DFT results

triclinic SnAg<sub>2</sub>AsSe<sub>2</sub>S<sub>2</sub> (space group P1, No. 1), superlattice with 2/2 periodicity / r2SCAN meta-GGA (remark: doubtful: the cells may differ in a second way, such as a distortion that only some of them made, so their differences needn't come from the stated change) / density of states within about 0.4 eV of the Fermi level: 0.333 states/eV per atom
tetragonal CdCoRhTa (space group I-4m2, No. 119) / WC / energy of formation: -0.14 eV/atom
wurtzite zinc sulphide / WC / mean electron mass: 0.17 m_e; vs expt.: electron mass 0.28 m_e (experimental value quoted from Madelung's 1992 compilation)
tetragonal HfCrN<sub>2</sub> (space group I4<sub>1</sub>/amd, No. 141) / HSEsol / computed band gap: 0.00 eV
monoclinic SnSi<sub>2</sub>Ge<sub>2</sub>C (space group Pc, No. 7), superlattice with 2/2 periodicity / r2SCAN meta-GGA / energy of formation: 0.34 eV/atom
tetragonal NiCoPt<sub>4</sub> (space group P4/mmm, No. 123), superlattice with 1/1 periodicity / WC / net moment: 0.67 μB/atom
Fe3Ni3C2 (space group P321), 1 + 1 superlattice / DFT-LDA (remark: doubtful) / energy of formation: 0.05 eV/atom
orthorhombic SnZnCo (space group Amm2, No. 38) / rMS-RPBEl (remark: doubtful: it includes the strain energy of another functional's geometry) / energy of formation: -0.05 eV/atom
BaPdRuGe2 (space group I-4m2) / rSCAN / reflectance at 589 nm: 45.67 % / refractive index at 589 nm: 2.808 / extinction coefficient at 589 nm: 2.485 / refractive index at 193 nm: 1.635 / extinction coefficient at 193 nm: 1.572
tetragonal AgRu<sub>4</sub>MoNbTi (space group P4/mmm, No. 123), superlattice with 1/1 periodicity / MS-PBEl / density of states within about 0.4 eV of the Fermi level: 0.502 states/eV per atom
orthorhombic SnV<sub>2</sub>Sb (space group Pmmm, No. 47), superlattice with 1/1 periodicity / PBEsol+DMFT / largest lasting moment of a d shell in the paramagnet: 0.322 μB / largest instantaneous moment of a d shell: 1.922 μB / mass enhancement of the quasiparticles: 1.378
Rh2Cu3Ni3 (space group Pmmm), 1 + 1 superlattice / r2SCAN meta-GGA (remark: doubtful: it includes the strain energy of another functional's geometry) / energy of formation: 0.07 eV/atom
CoCuO<sub>2</sub> delafossite / DFT (PBEsol) / energy of formation: -0.96 eV/atom
monoclinic SnCuNiCo (space group Pm, No. 6), superlattice with 2/2 periodicity / r2SCAN meta-GGA / density of states within about 0.4 eV of the Fermi level: 0.658 states/eV per atom / spin polarisation near the Fermi level: -32.53 % / largest spin moment on one atom: 1.427 μB
Mg2Sn2SbPAs2 (space group P1), 2 + 2 superlattice / PET-MAD-S 1.6+D3(BJ) (machine-learned potential) / energy of formation: -0.33 eV/atom
Ta5V5Cu2 (space group Pmma), 2 + 2 superlattice / PET-OMAD-S (machine-learned potential) / volume: 14.9 Å³/atom